Simulation summary

C3 Si5 (P4̄3m, #215), biaxially strained by +1.5% in the (001) plane
functional: DFT (r2SCAN)
remark: doubtful: the gap is so narrow that the bands may be crossed or inverted
calculated smallest direct gap: 0.161 eV

CsCl-type LiAu, biaxially strained by +3% in the (111) plane
functional: DFT (r2SCAN)
remark: doubtful
strain energy per atom: 7.045 meV per atom

Ga6 K1 Na3 (I4mm, #107), biaxially strained by -3% in the (001) plane
functional: PET-MAD-S 1.6 (machine-learned potential)
volume: 23.2 Å3/atom

Ta2GaC MAX phase (P63/mmc), -0.5% uniaxial strain along [0001]
functional: DFT-PBE
length of lattice vector a: 3.127 Å
length of lattice vector c: 13.56 Å
crystal density: 12.83 g/cm^3
mean NN distance: 2.341 Å
shortest C–neighbor distance in the first coordination shell: 2.183 Å
largest C–ligand distance in the first coordination shell: 2.183 Å
experimental value: unstrained Ta2GaC (MAX phase, P63/mmc): a = 3.1, c = 13.57 Å; unstrained Ta2GaC (P63/mmc): density = 13.05 g/cm³ (theoretical density from lattice parameters)

Cd2 Se1 Te2 Zn1 (P3m1, #156), biaxially strained by +0.75% in the (0001) plane
functional: Stillinger-Weber (force field)
strain energy per atom: 1.004 meV per atom
average in-plane stress (tensile positive): 0.715 GPa

Hf1 O6 Pb2 Sn1 (R3m, #160), uniaxial strain ∥ [112̄0]: -4.5%
functional: DFT-PBE
remark: doubtful
reciprocal of the direction-averaged inverse hole effective mass: 0.959 m0

BaAlSiH (P3m1)
functional: HSEsol
calculated band gap E_g: 1.09 eV

MgCdTe2 (P-4m2), -1.6% uniaxial strain along [001]
functional: HSE06@PBE
calculated smallest direct gap: 2.081 eV

Al12 Nb1 Ta1 Ti2 (Pmmm, #47), +2% strain along [100], no Poisson relaxation
functional: DFT (r2SCAN)
average DOS within approximately ±0.4 eV of the Fermi level: 0.298 states/eV per atom
strain energy per atom: 4.524 meV per atom
uniaxial stress (+ tensile, − compressive): 4.635 GPa

Ca1 Cd1 Mg2 Se4 (Cm, #8), biaxially strained by +1% in the (001) plane
functional: SevenNet-l3i5 (machine-learned potential)
volume: 30.0 Å3/atom

Hf1 S2 Se2 Sn1, ultrathin sheet
functional: AM05
work function φ: 5.80 eV

Sb1 Te1 Th1 (P4/nmm, #129), (001) plane strained biaxially by +1.5%, remaining dimensions unchanged
functional: DFT (r2SCAN)
average DOS within approximately ±0.2 eV of the Fermi level: 0.386 states/eV per atom
strain energy per atom: 6.395 meV per atom
average in-plane stress (tensile positive): 2.251 GPa

As, ultrathin sheet
functional: DFT-PBEsol
E_vac − E_CBM: 3.87 eV

Ag1 Au5 Sn2 (Pm, #6)
functional: MACE-MPA-0 (machine-learned potential)
remark: doubtful: it relaxed to a cell whose proportions differ from the given one's by over 8%
lowest optical-branch frequency at the BZ center (negative for an imaginary mode): 16.09 cm^-1

Ba1 S3 Ti1 (P6₃/mmc, #194)
functional: HSE03
calculated smallest direct gap: 0.161 eV
experimental value: band gap = 0.27 eV (lowest infrared absorption edge)

Co1 Li2 Mn1 P2 (P4̄m2, #115)
functional: WC
volume: 13.3 Å3/atom